Simulation summary

We ran PET-MAD-S 1.6 (machine-learned potential) on TiNb₂N₃ in P6̄m2 and found that its polycrystalline shear modulus in the Voigt-Reuss-Hill approximation is 189.3 GPa, its VRH-averaged elastic modulus E is 450.1 GPa, its c11 is 506.2 GPa, its c12 is 145.5 GPa, its c13 is 66.34 GPa and its c33 is 597.7 GPa. When Fe3PtN (Pm-3m) is measured, the saturation moment per atom is 1.55 μB. We ran r2SCAN meta-GGA on Fe3PtN in Pm-3m and found that its magnetic moment per atom is 1.76 Bohr magnetons per atom. We ran GGA-PBEsol on ordered Ta₀.₅Nb₀.₅TiAl₂ in I4/mmm and found that its atomic volume is 16.1 A^3/atom. We ran GGA-PBEsol on the (010) surface of PtAg in Pmmn (11.8 Å film) (remark: doubtful: the cells may differ in a second way, such as a distortion that only some of them made, so their differences needn't come from the stated change) and found that its density of electronic states g(E) within roughly 0.2 eV on either side of the Fermi level is 0.577 states/eV per atom. We ran r2SCAN meta-GGA on Sc₂Ag₂C in R3̄m and found that its cell parameter a is 3.290 Å, its unit cell dimension c is 27.69 Å, its theoretical density is 6.097 g/cm^3, its mean NN distance is 2.496 Å and its separation of the closest pair of atoms is 2.264 Å. We ran GGA-PBEsol on a (110)-oriented surface of GaBi₂ in I4/mmm (13.2 Å thick layer) and found that its surface energy σ is 0.42 J/m2. We ran BEEF-vdW on Ta₂AuAl in P4/mmm and found that its θD^el is 291.2 K. When a (100)-oriented surface of Nb₄N₅ in I4/m (13.7 Å thick layer) is calculated with TM, the computed energy gap is 0.00 eV. When a neutral Mg vacancy in MgPbSnS3 in P3m1 (24-atom cell, from the pure elements) is calculated with PET-OMat-S (machine-learned potential), the E_form is 2.58 eV. We ran GGA-PBEsol on the (110) surface of AuZnGe in F-43m (6.4 Å film) and found that its density of electronic states g(E) within roughly 0.2 eV on either side of the Fermi level is 0.325 states/eV per atom. We ran SG4 on Na2ScSbS4 in P2/m and found that its polycrystalline shear modulus in the Voigt-Reuss-Hill approximation is 31.92 GPa, its VRH-averaged elastic modulus E is 79.16 GPa, its maximum phonon frequency at Γ (simulation cell) is 300.3 cm^-1, its ν_VRH is 0.240, its polycrystalline longitudinal elastic wave velocity vl is 5.258 km/s and its polycrystalline transverse sound velocity is 3.075 km/s. We ran BEEF-vdW on a (100)-oriented surface of CoVO₄ in C2/m (16.6 Å thick layer) (remark: doubtful: it includes the strain energy of another functional's geometry) and found that its surface energy σ is 0.88 J/m2. We ran r2SCAN meta-GGA on a (101̄0)-oriented surface of In₂Ga₄As₃Sb₃ in P31m (12.7 Å thick layer) and found that its computed smallest direct gap is 0.905 eV. We ran HSE06 hybrid DFT on Au3Cu2 in Immm (remark: doubtful: it includes the strain energy of another functional's geometry) and found that its enthalpy of formation is -0.06 eV/atom. We ran r2SCAN meta-GGA on CaCuBi in P4/nmm and found that its density of electronic states g(E) within roughly 0.4 eV on either side of the Fermi level is 0.119 states/eV per atom. We ran r2SCAN+rVV10 on Mn substituting for Mg (4-fold site) in Mg2Mo3O8 in P63mc (1 in 4) (remark: doubtful: it includes the strain energy of another functional's geometry) and found that its substitution energy is 1.28 eV. We ran GGA-PBEsol on In₈N₂As₄BiSb in Cm and found that its density of electronic states g(E) within roughly 0.4 eV on either side of the Fermi level is 0.177 states/eV per atom and its ΔH_mix relative to In₄NAs₂Sb (P3m1) and In₄NAs₂Bi (P3m1) is 0.672 meV per atom. As measured, RbBS3 (P21/c) has a volume of 23.33 Å³/atom (diffraction). When RbBS₃ in P2₁/c is calculated with r2SCAN+D3(BJ), the atomic volume is 23.0 A^3/atom. We ran HSE03 on an ultrathin sheet of NbMoS₃Se in Pm (1L) and found that its computed energy gap is 0.00 eV. We ran r2SCAN+D3(BJ)-ATM on Zn replacing Li in LiSb₃O₈ in P2₁/c (substitution level 1/4) and found that its substitution energy is 1.79 eV. Experimentally, undoped CdSnP2 (chalcopyrite, I-42d) has a band gap of 1.17 eV. When Cl replacing P in chalcopyrite CdSnP₂ in I4̄2d (substitution level 1/16) is calculated with HSE06 hybrid DFT, the computed largest energy gap near the Fermi level is 0.926 eV and the computed energy separation between the highest filled and lowest empty states is 0.926 eV. We ran r2SCAN meta-GGA on a (101̄0)-cut slab of Pd₂Te₃ (roughly 11 Å in thickness, outermost Te sites occupied by Se) and found that its E_vac − EF is 5.22 eV. We ran r2SCAN meta-GGA on a (100)-oriented surface of CrRu₃ in Imm2 (8.0 Å thick layer) (remark: doubtful: a missing or small moment may come from starting with too little spin, or none) and found that its height difference between the highest and lowest nuclei in the film is 6.608 Å and its separation of the closest pair of atoms is 2.261 Å. When Sn replacing Sb in Sr₃Pd₄Bi₂Sb₂ in P3̄m1 (with 25% tin) is calculated with r2SCAN meta-GGA, the density of electronic states g(E) within roughly 0.4 eV on either side of the Fermi level is 0.408 states/eV per atom. We ran SevenNet-0 (machine-learned potential) on a neutral Cd interstitial in Cd2SnO4 in Pbam (28-atom cell, from the pure elements) and found that its E_form is 2.90 eV. We ran r2SCAN meta-GGA on a (001)-cut slab of LaIr₄Ge₆ (about 9 Å thick, orientation given in the ordered crystal's axes, with tin in place of the outermost germanium) and found that its density of electronic states g(E) within roughly 0.2 eV on either side of the Fermi level is 0.527 states/eV per atom. We ran PET-MAD-S 1.6 (machine-learned potential) on a (010)-oriented surface of SrAgAl₂Si in Imm2 (6.6 Å thick layer) and found that its surface energy σ is 0.96 J/m2. When a neutral interstitial N atom in Ni₄Ga₃Ge in R3 (supercell size: 32 atoms) is calculated with GGA-PBEsol, the density of electronic states g(E) within roughly 0.4 eV on either side of the Fermi level is 0.331 states/eV per atom. We ran r2SCAN meta-GGA on a neutral vacancy on the Ti sublattice in ScTiAl₆ in P4/mmm (supercell size: 64 atoms) and found that its average outward relaxation of the first-neighbor shell around the defect is -0.037 Å and its maximum displacement of a host atom from its unrelaxed position is 0.047 Å. When the (110) surface of Mg5Pd4Ni in P4/mmm (8.5 Å film) is calculated with GGA-PBEsol (remark: doubtful), the density of electronic states g(E) within roughly 0.2 eV on either side of the Fermi level is 0.397 states/eV per atom. When U₂SbN₂ in I4/mmm is calculated with PBEsol+SOC, the density of electronic states g(E) within roughly 0.4 eV on either side of the Fermi level is 1.478 states/eV per atom, the largest local magnetic moment (spin contribution) is 1.182 μB and the largest absolute orbital contribution to an atom's magnetic moment is 1.369 μB. We ran HSE06 hybrid DFT on ordered RbSbS₀.₅Se₁.₅ in P1 and found that its computed largest energy gap near the Fermi level is 2.222 eV and its computed energy separation between the highest filled and lowest empty states is 2.222 eV.